Simulation summary

formula	symmetry	case	theory	remark	result	measured
gamma-brass In<sub>4</sub>Au<sub>9</sub>	-	under biaxial strain of +3% in the (001) plane	r²SCAN	doubtful	average in-plane normal stress (+ tensile, − compressive) 2.356 GPa	-
PbNi<sub>7</sub>	P-6m2, No. 187	-	PBEsol	-	formation energy 0.14 eV/atom	-
Mg<sub>3</sub>P<sub>2</sub>O<sub>8</sub>	Cmce, No. 64	under biaxial strain of +2% in the (001) plane	r²SCAN	doubtful	m<sub>h</sub>* (harmonic average over directions) 3.042 mₑ; energy difference ΔE with respect to the unstrained lattice 4.985 meV/atom	-
Pt<sub>4</sub>MgCa<sub>2</sub>Ge<sub>3</sub>	P-4m2, No. 115	-	rev-vdW-DF2	-	atomic volume 19.2 A^3/atom	-
MoNbB<sub>2</sub>	Amm2, No. 38	-	PBEsol	-	formation energy -0.72 eV/atom	-
ZrNaPO<sub>5</sub>	C2/c, No. 15	under biaxial strain of +3.6% in the (001) plane	r²SCAN	-	median ħω of optical transitions 10.21 eV; energy difference ΔE with respect to the unstrained lattice 15.78 meV/atom; average in-plane normal stress (+ tensile, − compressive) 5.516 GPa	-
Mn<sub>3</sub>SrO<sub>4</sub>	P4/mmm, No. 123	-	PBEsol	-	formation energy -1.69 eV/atom	-
Rb2K2ZnP2	R-3m	-	r²SCAN	-	conduction-band effective mass 0.29 mₑ	-
HfTiNaTe<sub>4</sub>	Cm, No. 8	-	r²SCAN	-	avg. NN distance at the Ti site (6 neighbors) 2.830 Å	-
NaP<sub>3</sub>O<sub>4</sub>Br<sub>2</sub>	Amm2, No. 38	-	PBEsol	without LO-TO splitting	highest phonon wavenumber at q = 0 (without LO–TO splitting) 658 cm^-1	-
Ni<sub>2</sub>MgO<sub>3</sub>	C2/m, No. 12	-	HSE06	-	computed E<sub>g</sub> 3.81 eV	-
rocksaline WMgN<sub>2</sub>	-	under biaxial strain of +1% in the (0001) plane	LDA	-	computed E<sub>g</sub> 0.83 eV	-
Pb<sub>3</sub>SSe<sub>2</sub>	C2/m, No. 12	ordered, space group C2/m	PBEsol	-	formation energy -0.54 eV/atom	-
Ni<sub>6</sub>Pd<sub>2</sub>Pt	C2/m, No. 12	-	r²SCAN	-	total magnetic moment per atom 0.62 μB per atom	-
Ag<sub>2</sub>BeSiTeSe<sub>3</sub>	P1, No. 1	-	PBEsol	-	cell parameter a 5.831 Å; lattice parameter b 5.971 Å; unit cell dimension c 6.674 Å; mass density 5.554 g cm⁻³; ⟨d<sub>NN</sub>⟩ 2.361 Å	-
Ni<sub>3</sub>Sn	I4/mmm, No. 139	-	PBEsol+DMFT	-	computed E<sub>g</sub> 0.00 eV	Ni3Sn (P63/mmc): band gap 0 eV (metallic, no gap)